DFT results

## Li4Cr5Ti3O16 [P2/m]
r²SCAN+U results
shear modulus G: 78 GPa
E: 197 GPa

## Dy2BC [Cmcm]
r2SCAN meta-GGA results
shear modulus G: 57 GPa
E: 148 GPa

## Ac5Pd2O12 [C2/m]
r2SCAN meta-GGA results
shear modulus G: 48 GPa
E: 128 GPa

## LiNbO3-type FeInO3
r2SCAN meta-GGA results
shear modulus G: 74 GPa
E: 194 GPa

## HfGe2O6 [C2/c]
r2SCAN meta-GGA results
shear modulus G: 49 GPa
E: 125 GPa

## Be3Si9B36C [R3m]
r2SCAN meta-GGA results
shear modulus G: 129 GPa
E: 306 GPa

## Hg2Ge2As3P [C2]
r²SCAN+rVV10 results
shear modulus G: 33 GPa
E: 84 GPa

## Mn3FeGe2 [Amm2]
r2SCAN meta-GGA results
shear modulus G: 52 GPa
E: 133 GPa

## Cu5(SeO3)4Cl2 [P21/c]
r²SCAN+U results
shear modulus G: 20 GPa
E: 52 GPa

## Sn2BiTe [R-3m]
r²SCAN+rVV10 results
shear modulus G: 17 GPa
E: 46 GPa

## AlNb3N4 [Pm-3m]
r2SCAN meta-GGA results
shear modulus G: 66 GPa
E: 183 GPa

## Li2Ba2In [P4/mbm]
r2SCAN meta-GGA results
shear modulus G: 7 GPa
E: 18 GPa

## Bi2FeO6 [P-1]
r2SCAN meta-GGA results
shear modulus G: 26 GPa
E: 66 GPa

## MgAl2Si2 [P-3m1]
r2SCAN meta-GGA results
shear modulus G: 40 GPa
E: 100 GPa

## FeTaO4 [P2/c]
r2SCAN meta-GGA results
shear modulus G: 87 GPa
E: 229 GPa

## BaAg [Pnma]
r²SCAN+rVV10 results
shear modulus G: 12 GPa
E: 32 GPa

## Ti4Ir3 [I4/mmm]
r2SCAN meta-GGA results
shear modulus G: 85 GPa
E: 225 GPa

## Zr6N5 [C2/m]
r2SCAN meta-GGA results
shear modulus G: 124 GPa
E: 315 GPa

## TiCo3Ga2 [P-3m1]
r2SCAN meta-GGA results
shear modulus G: 102 GPa
E: 256 GPa

## Cd(VO)2(PO4)2 [Fdd2]
r²SCAN+U results
shear modulus G: 72 GPa
E: 184 GPa

## Hf3NbC4 [Pm-3m]
r2SCAN meta-GGA results
shear modulus G: 207 GPa
E: 492 GPa

## Y3Se4 [Cmmm]
r2SCAN meta-GGA results
shear modulus G: 38 GPa
E: 94 GPa

## rhombohedral K2Sn2O3
r2SCAN meta-GGA results
shear modulus G: 24 GPa
E: 59 GPa

## SnO2 [P-3m1]
r²SCAN+rVV10 results
shear modulus G: 41 GPa
E: 104 GPa
experiment: SnO2 (P42/mnm): shear modulus 101.8 GPa (single crystal, average of measured elastic constants), Young's modulus 233 GPa